Calculated properties

Ba3ZrTi2O9 in Amm2, neutral V_{Ba} center (site 1 of 2), 30-site supercell; HSE06 hybrid DFT; calculated widest gap near the Fermi level: 3.212 eV; calculated gap between filled and empty levels: 0.000 eV; net spin moment of the cell: 2 μB; largest spin moment on one atom: 0.352 μB
Al6As4SbP in C222; DFT (PBEsol); calculated widest gap near the Fermi level: 1.092 eV; calculated gap between filled and empty levels: 1.092 eV
SnGe2SeTe2 in Cm; HSE06 hybrid DFT; calculated widest gap near the Fermi level: 0.623 eV; calculated gap between filled and empty levels: 0.623 eV
2H-AlP; HSEsol; calculated widest gap near the Fermi level: 2.593 eV; calculated gap between filled and empty levels: 2.593 eV; vs experimental value: AlP (zinc blende, F-43m): band gap = 2.43 eV (298 K)
Li2BaMgAsPO8 in P3, Hg substituting for Li (site 1 of 2), 16.7% Hg; PBE0@PBE; calculated widest gap near the Fermi level: 3.191 eV; calculated gap between filled and empty levels: 1.748 eV; net spin moment of the cell: 1 μB; largest spin moment on one atom: 0.324 μB
Ba2ZrSnO6 in Fm-3m, Nb_{Zr} center, 1/4 substitution; DFT (PBE) (remark: doubtful: the moment doesn't fit the electron count, so bands are partly filled on this k-mesh); calculated widest gap near the Fermi level: 3.371 eV; calculated gap between filled and empty levels: 0.000 eV; vs experimental value: undoped BaZr0.5Sn0.5O3 (alloy, Pm-3m): band gap = 4.2 eV (UV-vis diffuse reflectance at room temperature)
GeBi2Sb2Te7 in P3m1, Br_{Te} center (site 2 of 7), 1/21 substitution; rev-vdW-DF2; calculated widest gap near the Fermi level: 0.255 eV; calculated gap between filled and empty levels: 0.000 eV
ordered Ge0.5Si2.5N4 in Pm, C_{N} center (site 5 of 8), with 6.25% carbon; HSE06@PBE; calculated widest gap near the Fermi level: 3.042 eV; calculated gap between filled and empty levels: 1.914 eV; net spin moment of the cell: 1 μB; largest spin moment on one atom: 0.225 μB
ordered Sn0.2Si0.3Ge0.5 in C2, C_{Ge} center (site 2 of 3), with 6.67% carbon; HSEsol; calculated widest gap near the Fermi level: 0.918 eV; calculated gap between filled and empty levels: 0.918 eV
In2AlP2Sb in Imm2; HSE06 hybrid DFT; calculated widest gap near the Fermi level: 1.024 eV; calculated gap between filled and empty levels: 1.024 eV
ilmenite-type NiTiO3; HSE06 hybrid DFT; calculated widest gap near the Fermi level: 4.165 eV; calculated gap between filled and empty levels: 4.165 eV; largest spin moment on one atom: 1.703 μB; vs experimental value: ordered moment = 2.3 μB (for Ni, neutron diffraction)
GaAl2N3 in P3m1, C_{N} center (site 5 of 6), 1/24 substitution; DFT (PBE); calculated widest gap near the Fermi level: 2.501 eV; calculated gap between filled and empty levels: 0.000 eV; vs experimental value: GaAl2N3 (alloy, P63mc): band gap = 4.87 eV (film, optical transmittance and reflectance)